Computed values

Mn3InB (Pm-3m) was studied in a learned potential, on a structure that the potential relaxed and DFT didn't, where its V_MLIP (MLIP-relaxed geometry, not DFT-relaxed) equals 13.84 Å3/atom, its energy of formation ΔE_f from a machine-learned interatomic potential at the geometry optimized with that potential rather than DFT equals -0.060 eV per atom and its MLP-predicted formation energy with respect to competing phases for a structure relaxed by the MLP only, without DFT equals 137 meV per atom.

KVOF3 (P4/nmm) was studied in a learned potential, on a structure that the potential relaxed and DFT didn't, where its V_MLIP (MLIP-relaxed geometry, not DFT-relaxed) equals 13.62 Å3/atom, its energy of formation ΔE_f from a machine-learned interatomic potential at the geometry optimized with that potential rather than DFT equals -2.939 eV per atom and its MLP-predicted formation energy with respect to competing phases for a structure relaxed by the MLP only, without DFT equals 73 meV per atom.

TbAgIn (P63/mmc) was studied in a learned potential, on a structure that the potential relaxed and DFT didn't, where its V_MLIP (MLIP-relaxed geometry, not DFT-relaxed) equals 22.88 Å3/atom, its energy of formation ΔE_f from a machine-learned interatomic potential at the geometry optimized with that potential rather than DFT equals -0.436 eV per atom and its MLP-predicted formation energy with respect to competing phases for a structure relaxed by the MLP only, without DFT equals 17 meV per atom.

Within a learned potential, on a structure that the potential relaxed and DFT didn't, Rb3Ni5O10 (P1) is found to have a V_MLIP (MLIP-relaxed geometry, not DFT-relaxed) of 12.76 Å3/atom, an energy of formation ΔE_f from a machine-learned interatomic potential at the geometry optimized with that potential rather than DFT of -1.235 eV per atom and a MLP-predicted formation energy with respect to competing phases for a structure relaxed by the MLP only, without DFT of 6 meV per atom.

When CsSnI3 (Pnma) is measured, the volume is 43.59 Å³/atom (300 K, diffraction). CsSnI3 (Pnma) was studied in a learned potential, on a structure that the potential relaxed and DFT didn't, where its V_MLIP (MLIP-relaxed geometry, not DFT-relaxed) equals 44.47 Å3/atom, its energy of formation ΔE_f from a machine-learned interatomic potential at the geometry optimized with that potential rather than DFT equals -1.001 eV per atom and its MLP-predicted formation energy with respect to competing phases for a structure relaxed by the MLP only, without DFT equals 69 meV per atom.

Within a learned potential, on a structure that the potential relaxed and DFT didn't, Tc2AlSi (P4/mmm) is found to have a V_MLIP (MLIP-relaxed geometry, not DFT-relaxed) of 13.35 Å3/atom, an energy of formation ΔE_f from a machine-learned interatomic potential at the geometry optimized with that potential rather than DFT of -0.357 eV per atom and a MLP-predicted formation energy with respect to competing phases for a structure relaxed by the MLP only, without DFT of 168 meV per atom.

Within a learned potential, on a structure that the potential relaxed and DFT didn't, LaVN3 (P4mm) is found to have a V_MLIP (MLIP-relaxed geometry, not DFT-relaxed) of 12.51 Å3/atom, an energy of formation ΔE_f from a machine-learned interatomic potential at the geometry optimized with that potential rather than DFT of -0.908 eV per atom and a MLP-predicted formation energy with respect to competing phases for a structure relaxed by the MLP only, without DFT of 259 meV per atom.

ZrPd2Zn (P63/mmc) was studied in a learned potential, on a structure that the potential relaxed and DFT didn't, where its V_MLIP (MLIP-relaxed geometry, not DFT-relaxed) equals 16.68 Å3/atom, its energy of formation ΔE_f from a machine-learned interatomic potential at the geometry optimized with that potential rather than DFT equals -0.696 eV per atom and its MLP-predicted formation energy with respect to competing phases for a structure relaxed by the MLP only, without DFT equals 36 meV per atom.

NiMn2Cr2S6 (P-3m1) was studied in a learned potential, on a structure that the potential relaxed and DFT didn't, where its V_MLIP (MLIP-relaxed geometry, not DFT-relaxed) equals 16.71 Å3/atom, its energy of formation ΔE_f from a machine-learned interatomic potential at the geometry optimized with that potential rather than DFT equals -0.815 eV per atom and its MLP-predicted formation energy with respect to competing phases for a structure relaxed by the MLP only, without DFT equals 107 meV per atom.

Within a learned potential, on a structure that the potential relaxed and DFT didn't, V2FeSi2 (Immm) is found to have a V_MLIP (MLIP-relaxed geometry, not DFT-relaxed) of 12.66 Å3/atom, an energy of formation ΔE_f from a machine-learned interatomic potential at the geometry optimized with that potential rather than DFT of -0.337 eV per atom and a MLP-predicted formation energy with respect to competing phases for a structure relaxed by the MLP only, without DFT of 157 meV per atom.

Li2GeN2 (P-3m1) was studied in a learned potential, on a structure that the potential relaxed and DFT didn't, where its V_MLIP (MLIP-relaxed geometry, not DFT-relaxed) equals 8.42 Å3/atom, its energy of formation ΔE_f from a machine-learned interatomic potential at the geometry optimized with that potential rather than DFT equals -0.343 eV per atom and its MLP-predicted formation energy with respect to competing phases for a structure relaxed by the MLP only, without DFT equals 208 meV per atom.

Rb3AlC8Cl6 (P1) was studied in a learned potential, on a structure that the potential relaxed and DFT didn't, where its V_MLIP (MLIP-relaxed geometry, not DFT-relaxed) equals 21.50 Å3/atom, its energy of formation ΔE_f from a machine-learned interatomic potential at the geometry optimized with that potential rather than DFT equals -1.175 eV per atom and its MLP-predicted formation energy with respect to competing phases for a structure relaxed by the MLP only, without DFT equals 25 meV per atom.

Gd2OsO7 (Cmcm) was studied in a learned potential, on a structure that the potential relaxed and DFT didn't, where its V_MLIP (MLIP-relaxed geometry, not DFT-relaxed) equals 14.79 Å3/atom, its energy of formation ΔE_f from a machine-learned interatomic potential at the geometry optimized with that potential rather than DFT equals -2.331 eV per atom and its MLP-predicted formation energy with respect to competing phases for a structure relaxed by the MLP only, without DFT equals 43 meV per atom.

Within a learned potential, on a structure that the potential relaxed and DFT didn't, SmMgNS (P-3m1) is found to have a V_MLIP (MLIP-relaxed geometry, not DFT-relaxed) of 18.69 Å3/atom, an energy of formation ΔE_f from a machine-learned interatomic potential at the geometry optimized with that potential rather than DFT of -1.265 eV per atom and a MLP-predicted formation energy with respect to competing phases for a structure relaxed by the MLP only, without DFT of 437 meV per atom.

Experimentally, Ca2SiB2O7 (P-421m) has a volume of 10.19 Å³/atom (diffraction). Ca2SiB2O7 (P21) was studied in a learned potential, on a structure that the potential relaxed and DFT didn't, where its V_MLIP (MLIP-relaxed geometry, not DFT-relaxed) equals 10.01 Å3/atom, its energy of formation ΔE_f from a machine-learned interatomic potential at the geometry optimized with that potential rather than DFT equals -3.183 eV per atom and its MLP-predicted formation energy with respect to competing phases for a structure relaxed by the MLP only, without DFT equals 35 meV per atom.

Li2Cu5Si3 (Amm2) was studied in a learned potential, on a structure that the potential relaxed and DFT didn't, where its V_MLIP (MLIP-relaxed geometry, not DFT-relaxed) equals 12.02 Å3/atom, its energy of formation ΔE_f from a machine-learned interatomic potential at the geometry optimized with that potential rather than DFT equals -0.072 eV per atom and its MLP-predicted formation energy with respect to competing phases for a structure relaxed by the MLP only, without DFT equals 89 meV per atom.

Within a learned potential, on a structure that the potential relaxed and DFT didn't, Na2Li2NiSb2O8 (C2/m) is found to have a V_MLIP (MLIP-relaxed geometry, not DFT-relaxed) of 11.34 Å3/atom, an energy of formation ΔE_f from a machine-learned interatomic potential at the geometry optimized with that potential rather than DFT of -1.842 eV per atom and a MLP-predicted formation energy with respect to competing phases for a structure relaxed by the MLP only, without DFT of 66 meV per atom.

Within a learned potential, on a structure that the potential relaxed and DFT didn't, K2Cu2ZnO4 (C2/m) is found to have a V_MLIP (MLIP-relaxed geometry, not DFT-relaxed) of 16.05 Å3/atom, an energy of formation ΔE_f from a machine-learned interatomic potential at the geometry optimized with that potential rather than DFT of -1.126 eV per atom and a MLP-predicted formation energy with respect to competing phases for a structure relaxed by the MLP only, without DFT of 159 meV per atom.

Within a learned potential, on a structure that the potential relaxed and DFT didn't, Li3Ga2BH12 (P1) is found to have a V_MLIP (MLIP-relaxed geometry, not DFT-relaxed) of 10.21 Å3/atom and a MLP-predicted formation energy with respect to competing phases for a structure relaxed by the MLP only, without DFT of 38 meV per atom.

Within a learned potential, on a structure that the potential relaxed and DFT didn't, Li3AlGeO5 (P1) is found to have a V_MLIP (MLIP-relaxed geometry, not DFT-relaxed) of 10.25 Å3/atom, an energy of formation ΔE_f from a machine-learned interatomic potential at the geometry optimized with that potential rather than DFT of -2.557 eV per atom and a MLP-predicted formation energy with respect to competing phases for a structure relaxed by the MLP only, without DFT of 61 meV per atom.

BaLa2O4 (Cmcm) was studied in a learned potential, on a structure that the potential relaxed and DFT didn't, where its V_MLIP (MLIP-relaxed geometry, not DFT-relaxed) equals 20.29 Å3/atom, its energy of formation ΔE_f from a machine-learned interatomic potential at the geometry optimized with that potential rather than DFT equals -3.225 eV per atom and its MLP-predicted formation energy with respect to competing phases for a structure relaxed by the MLP only, without DFT equals 287 meV per atom.

yttrium oxyborate (Y3BO6) (Cmc21) was studied in a learned potential, on a structure that the potential relaxed and DFT didn't, where its V_MLIP (MLIP-relaxed geometry, not DFT-relaxed) equals 12.02 Å3/atom, its energy of formation ΔE_f from a machine-learned interatomic potential at the geometry optimized with that potential rather than DFT equals -3.674 eV per atom and its MLP-predicted formation energy with respect to competing phases for a structure relaxed by the MLP only, without DFT equals 80 meV per atom.

Within a learned potential, on a structure that the potential relaxed and DFT didn't, Ho5Ni3B (Pnma) is found to have a V_MLIP (MLIP-relaxed geometry, not DFT-relaxed) of 19.77 Å3/atom, an energy of formation ΔE_f from a machine-learned interatomic potential at the geometry optimized with that potential rather than DFT of -0.308 eV per atom and a MLP-predicted formation energy with respect to competing phases for a structure relaxed by the MLP only, without DFT of 109 meV per atom.

Within a learned potential, on a structure that the potential relaxed and DFT didn't, MgBe2Nb2S6 (Pm) is found to have a V_MLIP (MLIP-relaxed geometry, not DFT-relaxed) of 16.49 Å3/atom, an energy of formation ΔE_f from a machine-learned interatomic potential at the geometry optimized with that potential rather than DFT of -1.362 eV per atom and a MLP-predicted formation energy with respect to competing phases for a structure relaxed by the MLP only, without DFT of 41 meV per atom.